Simulation summary

According to DFT-LDA, hexagonal MoSi2 (remark: doubtful: the gap is so narrow that the bands may be crossed or inverted) has a calculated band-gap energy of 0.02 eV. According to HSE06@PBE, KNbO3 in Pm-3m (+2.25% biaxial strain in the (001) plane) (remark: doubtful: a single step from semilocal orbitals may not be sound here) has a calculated band-gap energy of 3.29 eV. As measured, Si3N4 (P31c) has an optical gap of 5.6 eV (powder, diffuse reflectance edge). According to PBE+D3, alpha-Si3N4 has a calculated band-gap energy of 4.61 eV. At the LDA (VWN) level, H1 Si3 in No. 164 (biaxially strained by +1% in the (0001) plane) shows a calculated band-gap energy of 0.76 eV.